First-principles data

compound	space group	case	theory	remark	result	observed
TlCl	Cmcm	biaxial ε∥ = +1%, (100) plane	DFT (PBEsol)	-	static permittivity 23.4	unstrained TlCl (Pm-3m): static permittivity = 32.6 (290 K)
TiZrSi2	P2_1/m	biaxial ε∥ = +1%, (100) plane	WC	-	density of states within about 0.2 eV of the Fermi level 0.291 states/eV per atom	-
Al2InSb3	P3m1	uniaxial strain ∥ [0001]: +1%	DFT (PBEsol)	without LO-TO splitting	top optical phonon 313 cm-1	-
anti-Ruddlesden-Popper Sr4Sb2O	-	-	SCAN	-	lowest optical phonon at the zone centre (negative if imaginary) 19.55 cm⁻¹	-
NbZrSi2	Pmmm	pressure: 7.5 GPa	PET-OMAD-S (machine-learned potential)	without LO-TO splitting	top optical phonon 420 cm-1	-
TiMoS4	P-6m2	-	GFN1-xTB (tight binding)	doubtful: it relaxed to a cell whose proportions differ from the given one's by over 8%	elastic constant C33 80.82 GPa; elastic constant C44 3.65 GPa; Poisson's ratio (Hill average) 0.347	-
zinc-blende GaN	-	-	SevenNet-l3i5+D3(BJ) (machine-learned potential)	without LO-TO splitting	top optical phonon 529 cm-1	highest zone-centre phonon = 552 cm⁻¹
AsTaF8	Cmmm	-	PBE+D3(BJ)	-	lattice constant a 5.975 Å; lattice constant b 7.460 Å; lattice constant c 6.821 Å; density 4.455 g/cm³; mean distance to the nearest neighbour 1.905 Å	-
fluorite-type BaCl2	-	-	B3PW91	-	computed smallest direct gap 7.478 eV	-
CsLuSeTe	Pmm2	-	DFT-LDA	-	computed smallest direct gap 1.396 eV	-
Ni2Pt3CoFe2	Pmm2	+6.75% shear deformation between [001] and [010]	DFT-LDA	-	density of states within about 0.2 eV of the Fermi level 0.822 states/eV per atom; spin polarisation near the Fermi level -46.11 %; largest spin moment on one atom 2.970 μB	-
PdCoNi2	P-6m2	-	DFT (PBE)	doubtful	density of states within about 0.2 eV of the Fermi level 1.290 states/eV per atom	-
TaSbO5	I4mm	-	PET-OMat-S (machine-learned potential)	-	volume 18.9 Å³/atom	-
Hg5S4Se	Cm	-	DFT (PBEsol)	-	energy of formation -0.18 eV/atom	-
InPdLu	P-62m	-	DFT (PBEsol)	-	volume 20.3 Å³/atom	-
Si6C	R3m	uniaxial strain ∥ [11-20]: -0.75%	DFT (PBE)	-	density of states within about 0.4 eV of the Fermi level 0.093 states/eV per atom	-